Calculated properties

crystal & symmetry & measured & theory & remark & result \\
\hline
MnP & P6$_{3}$/mmc & MnP (Pnma): ordered moment 1.29 μB (for Mn), saturation moment per atom 0.6 μB & DFT (r2SCAN) & - & largest atomic moment 3.02 μB; magnetisation 0.00 T; size of the spin polarisation at Fermi level 0.0 %; lead of parallel spins over the best other order -36.6 meV per magnetic atom \\
CeIrN & P42/mmc & - & DFT (r2SCAN) & the magnetic order is undecided & largest atomic moment 0.80 μB; magnetisation 0.20 T; size of the spin polarisation at Fermi level 63 %; lead of parallel spins over the best other order 3.4 meV per magnetic atom \\
CoLiAs & F$\bar{4}$3m & - & DFT (r2SCAN) & - & largest atomic moment 2.09 μB; magnetisation 0.00 T; lead of parallel spins over the best other order -129 meV per magnetic atom \\
InCo$_{2}$Sc$_{2}$ & P4/mbm & - & DFT (r2SCAN) & the magnetic order is undecided & largest atomic moment 1.45 μB; magnetisation 0.25 T; size of the spin polarisation at Fermi level 41 %; lead of parallel spins over the best other order 4 meV per magnetic atom \\
TcLiN$_{2}$ & I$\bar{4}$2d & - & DFT (r2SCAN) & - & largest atomic moment 0.24 μB; magnetisation 0.00 T; size of the spin polarisation at Fermi level 0.0 %; lead of parallel spins over the best other order -5 meV per magnetic atom \\
ZnMgSrTe & F$\bar{4}$3m & - & r2SCAN+rVV10 & the magnetic order is undecided & largest atomic moment 0.10 μB; magnetisation 0.05 T; size of the spin polarisation at Fermi level 3 % \\
CrTlGeS$_{4}$ & P2/m & - & DFT (r2SCAN) & - & largest atomic moment 2.68 μB; magnetisation 0.00 T; lead of parallel spins over the best other order -36 meV per magnetic atom \\
CRu$_{3}$U & Pm-3m & - & DFT (PBEsol) & - & largest atomic moment 1.16 μB; magnetisation 0.17 T; size of the spin polarisation at Fermi level 65 %; lead of parallel spins over the best other order 5 meV per magnetic atom \\
YGa & Cmcm & - & DFT (r2SCAN) & - & largest atomic moment 0.10 μB; magnetisation 0.06 T; size of the spin polarisation at Fermi level 42 %; lead of parallel spins over the best other order 11.2 meV per magnetic atom \\
Na2TiTaS4 & P2/m & - & DFT (r2SCAN) & - & largest atomic moment 0.84 μB; magnetisation 0.00 T; size of the spin polarisation at Fermi level 0.0 %; lead of parallel spins over the best other order -38 meV per magnetic atom \\
CoLi$_{2}$O$_{3}$ & Immm & - & r2SCAN+U & - & largest atomic moment 1.42 μB; magnetisation 0.00 T; size of the spin polarisation at Fermi level 0.0 %; lead of parallel spins over the best other order -16 meV per magnetic atom \\
FeHf$_{6}$Sb$_{2}$ & P$\bar{6}$2m & - & DFT (r2SCAN) & the magnetic order is undecided & largest atomic moment 1.68 μB; magnetisation 0.09 T; size of the spin polarisation at Fermi level 26 %; lead of parallel spins over the best other order 2 meV per magnetic atom \\
Pt$_{4}$RuNbSi & P4/mmm & - & DFT (r2SCAN) & - & largest atomic moment 0.40 μB; magnetisation 0.06 T; size of the spin polarisation at Fermi level 54 %; lead of parallel spins over the best other order 5 meV per magnetic atom \\
Y$_{5}$Sr$_{2}$As$_{5}$ & I4/mmm & - & r2SCAN+rVV10 & - & largest atomic moment 0.03 μB; magnetisation 0.02 T; size of the spin polarisation at Fermi level 46 % \\
BeFe$_{2}$Si & I4/mmm & - & DFT (r2SCAN) & - & largest atomic moment 1.55 μB; magnetisation 0.00 T; size of the spin polarisation at Fermi level 0.0 %; lead of parallel spins over the best other order -32.9 meV per magnetic atom \\
ScRbBrCl$_{2}$ & Cmcm & - & DFT (PBE) & - & largest atomic moment 0.11 μB; magnetisation 0.01 T; size of the spin polarisation at Fermi level 56 %; lead of parallel spins over the best other order 2 meV per magnetic atom \\
Sn$_{2}$CrTlSe$_{6}$ & C2/m & - & r2SCAN+rVV10 & the magnetic order is undecided & largest atomic moment 2.92 μB; magnetisation 0.00 T; size of the spin polarisation at Fermi level 0.0 %; lead of parallel spins over the best other order -1 meV per magnetic atom \\
Rh$_{2}$MgPu & Fm$\bar{3}$m & - & DFT (r2SCAN) & - & largest atomic moment 4.46 μB; size of the spin polarisation at Fermi level 44 % \\
CoNi$_{2}$Li$_{2}$O$_{5}$ & C2/m & - & r2SCAN+U & - & largest atomic moment 1.44 μB; size of the spin polarisation at Fermi level 100 % \\
BeFeLaB & Pc & - & r2SCAN+rVV10 & - & largest atomic moment 2.12 μB; magnetisation 0.00 T; size of the spin polarisation at Fermi level 0.0 %; lead of parallel spins over the best other order -114 meV per magnetic atom \\
ZnFe$_{3}$C & R$\bar{3}$m & - & DFT (r2SCAN) & - & largest atomic moment 2.42 μB; magnetisation 0.00 T; size of the spin polarisation at Fermi level 0.0 %; lead of parallel spins over the best other order -96 meV per magnetic atom \\
Rh$_{2}$UB$_{2}$C & I4/mmm & - & DFT (r2SCAN) & the magnetic order is undecided & largest atomic moment 1.99 μB; magnetisation 0.00 T; size of the spin polarisation at Fermi level 0.0 %; lead of parallel spins over the best other order 0.0 meV per magnetic atom \\
MgBa$_{2}$Ge$_{2}$ & P4/mbm & - & r2SCAN+rVV10 & - & largest atomic moment 0.06 μB; magnetisation 0.03 T; size of the spin polarisation at Fermi level 57 %; lead of parallel spins over the best other order 26 meV per magnetic atom \\
ZnZr$_{8}$ & P$\bar{6}$2m & - & r2SCAN+rVV10 & the magnetic order is undecided & largest atomic moment 0.27 μB; magnetisation 0.12 T; size of the spin polarisation at Fermi level 27 %; lead of parallel spins over the best other order 3.3 meV per magnetic atom \\
CuNb$_{11}$Ti$_{4}$ & P$\bar{4}$3m & - & DFT (r2SCAN) & the magnetic order is undecided & largest atomic moment 0.35 μB; magnetisation 0.10 T; size of the spin polarisation at Fermi level 6 %; lead of parallel spins over the best other order -1 meV per magnetic atom \\
MnLiSb & P4/nmm & - & r2SCAN+rVV10 & - & largest atomic moment 4.00 μB; magnetisation 0.00 T; lead of parallel spins over the best other order -318 meV per magnetic atom \\
NbIn$_{2}$O$_{5}$ & Pnma & - & DFT (r2SCAN) & the magnetic order is undecided & largest atomic moment 0.24 μB; magnetisation 0.07 T; size of the spin polarisation at Fermi level 49 %; lead of parallel spins over the best other order 0.0 meV per magnetic atom \\
Mo$_{2}$Gd$_{2}$C$_{3}$ & C2/m & - & DFT (r2SCAN) & - & largest atomic moment 6.96 μB; magnetisation 0.00 T; size of the spin polarisation at Fermi level 0.0 %; lead of parallel spins over the best other order -4 meV per magnetic atom \\
Mn$_{2}$TaB$_{4}$ & Immm & - & DFT (r2SCAN) & - & largest atomic moment 2.35 μB; magnetisation 0.88 T; size of the spin polarisation at Fermi level 20 %; lead of parallel spins over the best other order 61 meV per magnetic atom \\
tetragonal MnCuAs & P4/nmm & MnCuAs (tetragonal Cu2Sb type, P4/nmm): ordered moment 3.6 μB (film, for Mn, 300 K, neutron diffraction) & DFT (r2SCAN) & - & largest atomic moment 3.97 μB; magnetisation 0.00 T; size of the spin polarisation at Fermi level 0.0 %; lead of parallel spins over the best other order -155 meV per magnetic atom \\
Ba$_{4}$Ge & Pm$\bar{3}$m & - & DFT (r2SCAN) & - & largest atomic moment 0.24 μB; magnetisation 0.07 T; size of the spin polarisation at Fermi level 13 % \\
BaYbNi2P2 & P-3m1 & - & DFT (r2SCAN) & - & largest atomic moment 0.42 μB; magnetisation 0.00 T; size of the spin polarisation at Fermi level 0.0 %; lead of parallel spins over the best other order -7.6 meV per magnetic atom \\